Computed values

When rhombohedral ZrTiRu2Rh2Al2 (space group R3m, rhombohedral) is calculated with hybrid DFT (HSE06), the volume is 14.4 Å³/atom. When monoclinic Mg2HgSe3 (space group Cc, monoclinic) is calculated with r2SCAN+rVV10 with the gap of HSE06, with independent particles, the highest principal refractive index at 1550 nm is 2.40. When tetragonal LiAg6Au (space group P4/mmm, tetragonal) is calculated with DFT (r2SCAN), the bulk modulus is 95 GPa. When tetragonal Cu2Pt2O3 (space group I41/amd, tetragonal) is calculated with r2SCAN+U, the net magnetic moment is 0.00 μB/atom. When the (10-10) face of hexagonal NaTiS2 (sodium titanium disulfide) (space group P63/mmc, hexagonal) is calculated with DFT (r2SCAN), the surface energy is 0.44 J/m2. When monoclinic Sc3Hf4N8 (space group C2/m, monoclinic) is calculated with DFT (r2SCAN), the density is 8.77 g/cm³, the energy above competing phases is 79 meV/atom, the cohesive energy is 7.02 eV/atom and the states at Fermi level is 0.11 per eV per atom. We ran r2SCAN+rVV10 on monoclinic Na2SnS3 (space group C2/m, monoclinic) and found that its density-of-states mass of the electrons is 1.82 mₑ, its density-of-states mass of the holes is 5.50 mₑ, its electrons' least distance to the next band, among the states near their edge is 0.24 eV, its electron mass in the lightest direction is 0.76 mₑ, its electron mass in the heaviest direction is 1.27 mₑ and its distance from the electrons' edge to the other spin's is 0.00 eV. When orthorhombic GeSe2 (germanium diselenide) (space group Fdd2, orthorhombic) is calculated with r2SCAN+rVV10, the bulk modulus is 21 GPa. When tetragonal LiHgTaS4 (space group I-4, tetragonal) is calculated with r2SCAN, static, by perturbation theory, the largest static d for like polarisations is 48.86 pm/V and the powder-averaged static d is 35.76 pm/V. We ran DFT (r2SCAN) on CrBO3 (space group R-3c) (temperature: 300) (remark: without scattering by spins) and found that its lattice thermal conductivity in its best direction at 300 K by the Boltzmann equation in r2SCAN is 50.74 W/(m K), its mean lattice thermal conductivity with one isotope of each element at 300 K by the Boltzmann equation in r2SCAN is 50.09 W/(m K), its lattice thermal conductivity along a at 300 K by the Boltzmann equation in r2SCAN is 50.74 W/(m K), its lattice thermal conductivity along b at 300 K by the Boltzmann equation in r2SCAN is 50.74 W/(m K) and its lattice thermal conductivity along c at 300 K by the Boltzmann equation in r2SCAN is 45.49 W/(m K). When orthorhombic Zn2AsI (space group Pna21, orthorhombic) is calculated with r2SCAN+rVV10, the shear modulus is 19 GPa and the Young's modulus is 49 GPa. We ran a thermal average over PBEsol's bands (fitted to HSE06's) on zinc-blende silicon carbide and found that its electrons' conductivity mass on HSE06's bands is 0.291 mₑ. When CsCl-type CoBe (spin-unpolarized) is calculated with DFT (r2SCAN), the shear modulus is 131 GPa and the Young's modulus is 327 GPa. When Sn7Te2Cl10 (space group P1) is calculated with r2SCAN+rVV10, the density is 4.41 g/cm³, the energy above competing phases is 44 meV/atom and the cohesive energy is 3.21 eV/atom. When tetragonal Mg2SiTe4 (space group I-4, tetragonal) is calculated with hybrid DFT (HSE06), the calculated band gap is 2.21 eV. We ran full matrix elements in PBEsol, on HSE06's bands on 2H-LiTaSe2 (space group P63/mmc, hexagonal) (carriers: holes) and found that its hole mobility from full matrix elements is 230 cm²/(V s). We ran hybrid DFT (HSE06) on tetragonal Zn2GeSiAs4 (space group I-4, tetragonal) and found that its calculated least direct gap is 1.47 eV, its calculated band gap with spin-orbit coupling is 1.34 eV, its density is 4.97 g/cm³ and its energy above competing phases is 0 meV/atom. When TlSe-type TlInS2 (space group I4/mcm) (temperature: 600, bands: hse06, carriers: electrons, doping: 19) is calculated with phonons at Γ and the response to a field (r2SCAN), the polar phonon's effective energy is 15 meV. We ran DFT (r2SCAN) on orthorhombic Al20Si4P15 (space group Pmma, orthorhombic) and found that its bulk modulus is 88 GPa. We ran hybrid DFT (HSE06) on rhombohedral Mg7Sn2Sb2 (space group R-3m, rhombohedral) and found that its calculated band gap is 0.27 eV. When trigonal GaGe4As (space group P3m1, trigonal) is calculated with DFT (r2SCAN), the density is 5.26 g/cm³, the energy above competing phases is 29 meV/atom and the cohesive energy is 3.66 eV/atom. We ran PBE0 on trigonal LiCaPO4 (lithium calcium phosphate) (space group P31c, trigonal) and found that its volume is 11.8 Å³/atom. Experimentally, it has a volume of 11.63 Å³/atom (diffraction). When rhombohedral Li2ScMgPbBi (space group R3m, rhombohedral) (temperature: 300, grain: 50) is calculated with DFT (r2SCAN), the lattice thermal conductivity along c at 300 K by the Boltzmann equation in r2SCAN is 8.58 W/(m K) and the share of the lattice thermal conductivity in r2SCAN at 300 K that is left in grains of 50 nm is 33 %. When NiZr(BO3)2 (space group R-3) (temperature: 300) is calculated with r2SCAN+U, the share of the heat-carrying phonons' scattering that is by four-phonon collisions at 300 K by the Boltzmann equation in r2SCAN+U is 3.7 %, the free path beyond which half of the heat is carried at 300 K by the Boltzmann equation in r2SCAN+U is 34.5 nm and the rise in the lattice thermal conductivity in r2SCAN+U at 300 K with one isotope of each element is 3.0 %.